Computed values

| crystal | space group | functional | volume [Å³ per atom] | measured |
|---|---|---|---|---|
| HBr phase III | Cmc21 | r2SCAN+rVV10 | 21.5 | volume 23.36 Å³/atom (diffraction) |